DFT results

Compound  Space group  Case  Functional  Remark  Result  experiment
CdZn5Se6  P3m1  -  DFT-LDA  -  compression modulus 68 GPa  -
WTiMo2Te8  Pm  sheet, 2 layers  PBE+D3(BJ)  -  energy of cleavage 0.70 J m⁻²  -
K3GaP2  C2/c  (110) surface, 21.8 Å film  DFT (PBE)  -  ionisation energy 3.49 eV  -
ordered Sn0.25Ge0.625Si0.125  P3m1  indium substitutional on tin (next to 3 Ge and 1 Si), sublattice concentration 1/8  PET-OMat-S (machine-learned potential)  -  substitutional energy 0.36 eV  -
Y2O3 (0001)  R-3c  12.7 Å thick film  DFT (PBEsol)  doubtful: it includes the strain energy of another functional's geometry  surface energy γ 1.48 J m⁻²  Y2O3 (cubic, Ia-3): mean surface energy 1.66 J/m² (surface enthalpy)
MoSSe  P63mc  two-dimensional (2D) nanosheet, 4-layer stack  PBE+D3(BJ)  doubtful  work function Φ 3.59 eV  -
Pb2TiSnO6  I4mm  -  DFT (PBEsol)  -  theoretical widest gap in the density of states around EF 2.443 eV; theoretical gap between the highest occupied and lowest unoccupied levels 2.443 eV  -
MgHf  R-3m  neutral magnesium-site vacancy, supercell of 32 atoms  r2SCAN meta-GGA  -  electronic DOS in a window of about ±0.4 eV centered on the Fermi energy 0.782 states/eV per atom  -
Ru2Pt  Immm  -  MACE-MPA-0 (machine-learned potential)  -  atomic volume 14.5 A^3/atom  -
ordered WS0.5Se1.5  P3m1  neutral sulfur-site vacancy, relative to the pure elements, supercell of 24 atoms  DFT (PBE)  doubtful: it includes the strain energy of another functional's geometry  E_form 3.14 eV  -
Ga5Al3N3Sb4As  P3m1  -  DFT-LDA  -  density 5.332 g/cm3; average nearest-neighbour interatomic distance 2.221 Å; lattice constant a 3.803 Å; c-axis lattice parameter 25.69 Å; avg. distance from As to its 4 NNs 2.388 Å; avg. distance from Sb to its 4 NNs 2.566 Å  -
1T-TiSe2  P-3m1  sheet, 3 layers  PBE+D3(BJ)  -  work function Φ 5.36 eV  -
LiAgTa2Te6 (010)  C2/m  3.7 Å thick film  DFT (PBEsol)  -  theoretical band gap 0.51 eV  -
Y2PtZn  P4/mmm  indium substitutional on zinc, sublattice concentration 1/8  r2SCAN meta-GGA  -  substitutional energy -0.34 eV  -
ordered Sn0.125Si0.375Ge0.5  Cm  aluminum substitutional on silicon (site 1 of 3), sublattice concentration 1/12  r2SCAN meta-GGA  -  substitutional energy 0.20 eV  -
Ti2CN  I41/amd  oxygen substitutional on nitrogen, sublattice concentration 1/8  DFT (PBE)  -  substitutional energy -1.90 eV  -
TiRuIr2O8  Cmm2  neutral titanium-on-iridium antisite defect (site 2 of 2), relative to the pure elements, supercell of 24 atoms  DFT (PBE)  -  E_form -6.41 eV  -
Cu  -  (110) film, about 9 Å thick  DFT (PBEsol)  -  lattice constant a 2.520 Å; lattice parameter b 3.564 Å; average nearest-neighbour interatomic distance 2.459 Å; vertical height h between the lowest and highest atoms 7.388 Å  -
ordered In0.5Al0.5P0.5As0.5 (11-20)  R3m  6.2 Å thick film  MACE-MPA-0 (machine-learned potential)  -  surface energy γ 0.54 J m⁻²  -
Ta2W2C3N  Fmm2  -  DFT (PBE)  -  density 14.84 g/cm3; average nearest-neighbour interatomic distance 2.213 Å; lattice constant a 5.735 Å; lattice parameter b 5.926 Å; c-axis lattice parameter 10.27 Å; avg. distance from N to its 6 NNs 2.234 Å  -
NbWAl10  P312  silicon substitutional on aluminum (site 2 of 5), sublattice concentration 1/30  DFT (PBE)  doubtful: the average over energy may be far from the value at the Fermi level itself, and can even change the other way  electronic DOS in a window of about ±0.4 eV centered on the Fermi energy 0.249 states/eV per atom  -
BiSbSTe2  R3m  -  PBE+D3(BJ)  -  atomic volume 29.3 A^3/atom  -
ordered BiBr0.5I2.5  Cm  -  LDA+SOC  doubtful: it includes the strain energy of another functional's geometry  E_f -0.79 eV/atom  -
ordered W0.5Mo0.5Se1.5Te0.5  P3m1  neutral tellurium-site vacancy, supercell of 24 atoms  HSE06 hybrid DFT  -  theoretical widest gap in the density of states around EF 0.747 eV; theoretical gap between the highest occupied and lowest unoccupied levels 0.747 eV  -
Mo2TeSSe2  -  sheet  DFT (PBEsol)  -  ionisation energy 5.23 eV  -
YAlO3  Imma  Sc substituting for Y, 1 in 8  MACE-MPA-0 (machine-learned potential)  -  substitutional energy 0.70 eV  -
NbW3S8  Cm  two-dimensional (2D) nanosheet, layer count 1  r2SCAN+D3(BJ)  -  energy of cleavage 0.50 J m⁻²  -
MnP-type NiSi (001)  Pnma  11.3 Å thick film  DFT-LDA  -  work function Φ 4.49 eV  NiSi (Pnma): work function 4.82 eV
Ti8Si7Ge  C2/m  As substituting for Si (site 2 of 5), 1 in 14  DFT (PBEsol)  -  substitutional energy 0.00 eV  -
Sn2GeSeTe2  P3m1  -  DFT (PBEsol)  -  atomic volume 27.9 A^3/atom  -
alpha-Si3N4  -  -  HSE06+D3(BJ)  -  theoretical widest gap in the density of states around EF 6.087 eV; theoretical gap between the highest occupied and lowest unoccupied levels 6.087 eV  optical gap 5.6 eV (powder, diffuse reflectance edge)
CsGeI3  P4/mbm  -  DFT (PBE)  -  E_f -0.96 eV/atom  -